DFT results

When LaCeH6 (space group No. 166) ((11-20) in-plane biaxial strain of -2.4%) is calculated with DFT-PBEsol, the near-EF spin polarization is 96.46 %, the largest local spin magnetic moment μ_spin is 0.885 Bohr magnetons, the E_strain is 6.860 meV per atom and the average of the two in-plane principal stresses (tension taken as positive) is -4.291 GPa. When boron antimonide (space group No. 216) is calculated with r2SCAN+rVV10, the electron effective mass m* is 0.32 mₑ. We ran GFN1-xTB (tight binding) on CoAuNi2Si4 (space group Pm) (-3% biaxial strain in the (001) plane) (remark: doubtful: it relaxed to a cell whose proportions differ from the given one's by over 8%) and found that its E_strain is 9.954 meV per atom and its average of the two in-plane principal stresses (tension taken as positive) is -3.731 GPa. When ScInSi2O7 (space group No. 5) is calculated with mBJ, the electron effective mass m* is 0.87 mₑ. When lanthanum aluminum germanide (space group No. 109) is calculated with DFT-PBE, the volume is 24 A^3/atom. Measurements on it find a volume of 23.23 Å³/atom (diffraction). When cristobalite-type boron orthophosphate (under uniaxial strain of -1.5% in the [110] direction, other dimensions fixed) is calculated with DFT-r2SCAN (remark: without LO-TO splitting), the highest-frequency Γ mode without LO–TO splitting is 1126 1/cm. We ran MACE-MPA-0 (machine-learned potential) on Sr2TaSnO6 (space group No. 123) and found that its volume is 14 A^3/atom. We ran DFT-PBEsol on ScBSb2 (space group No. 38) and found that its formation energy per atom is 0.1 eV atom⁻¹.